Simulation summary

Pt3V (space group Pm-3m, #221), under 1.5 GPa pressure
functional: DFT (PBEsol)
net spin moment: 0.31 μ_B/atom
measured: Pt3V (Cu3Au type, Pm-3m) at ambient pressure: saturation moment per atom = 0.0253 μB (atomically ordered)

LaMnOTe2 (space group C2/m)
functional: v2-sregTM
net spin moment: 0.81 μ_B/atom

AuHgNi10 (space group C2/m, #12), [010], [100] shear strain component = +6.75%
functional: optB88-vdW
net spin moment: 0.39 μ_B/atom

Cd2ZnRh4Fe (space group P4/mmm, #123), using the FeRh4ZnIn2 cell parameters
functional: DFT (PBEsol)
net spin moment: 0.54 μ_B/atom

Co9FeIn2N3 (space group P-3m1, #164)
functional: PBEsol+SOC
net spin moment: 0.85 μ_B/atom

Ni3PdFe2Re4 (space group P4mm, #99)
functional: DFT (PBEsol)
net spin moment: 0.41 μ_B/atom

Co3Mn8Nb (space group P3m1, #156)
functional: N12
net spin moment: 0.29 μ_B/atom

FeCuO2 (space group P63/mmc, #194), parallel spins
functional: DFT (PBEsol)
net spin moment: 0.25 μ_B/atom
measured: FeCuO2 (delafossite, rhombohedral, R-3m): saturation moment per atom = 1.25 μB (powder, in a saturating field, 8 K, pulsed-field magnetization)

PdCo (space group R-3m, #166), under 6 GPa pressure
functional: DFT (LDA)
net spin moment: 1.06 μ_B/atom
measured: PdCo (alloy, Fm-3m) at ambient pressure: saturation moment per atom = 1.165 μB (magnetic induction)

PdPtRhCr (space group P4mm, #99), +1.5% isotropic strain within the (100) plane
functional: DFT (PBEsol)
net spin moment: 0.00 μ_B/atom

Sr3Ru2O7 (space group I4/mmm)
functional: DFT (r2SCAN)
net spin moment: 0.34 μ_B/atom

Ni3Pt2Co2 (space group R3m, #160)
functional: DFT (PBEsol)
net spin moment: 0.87 μ_B/atom